DFT results

[r2SCAN+rVV10] ordered ScSn0.5Si0.5Se3 (P-1, triclinic): ΔEf = -1.19 eV atom⁻¹
[DFT (r2SCAN)] Cu3Zn3In (P4/nmm, tetragonal): ΔEf = -0.08 eV atom⁻¹
[r2SCAN+U] Co2As2O5 (P-1, triclinic): ΔEf = -1.35 eV atom⁻¹
[DFT (r2SCAN)] WCo3 (P-6m2, hexagonal): ΔEf = 0.30 eV atom⁻¹
[DFT (r2SCAN)] MgNi3Fe5Cr3O16 (R3m, rhombohedral): ΔEf = -1.91 eV atom⁻¹
[DFT (r2SCAN)] CuAlSi2N4 (I-4, tetragonal): ΔEf = -1.07 eV atom⁻¹
[DFT (r2SCAN)] Cu2ZrGeO6 (I4/mmm, tetragonal): ΔEf = -1.63 eV atom⁻¹
[r2SCAN+rVV10] GeV2S5 (C222, orthorhombic): ΔEf = -0.88 eV atom⁻¹
[r2SCAN+U+rVV10] K4LiFe3Cl14 (C2/m, monoclinic): ΔEf = -1.54 eV atom⁻¹
[r2SCAN+rVV10] diarsenic triselenide (As2Se3) (R-3m, rhombohedral): ΔEf = -0.10 eV atom⁻¹; vs observed: As2Se3 (P21/c): formation enthalpy = -86.11 kJ/mol, or -0.1785 eV/atom (powder, 298.15 K, fluorine combustion calorimetry)
[DFT (r2SCAN)] Rh2Sb (Pnma, orthorhombic): ΔEf = -0.36 eV atom⁻¹
[r2SCANh] FeIn2Th4RuAs2O10 (P-4m2): ΔEf = -2.82 eV atom⁻¹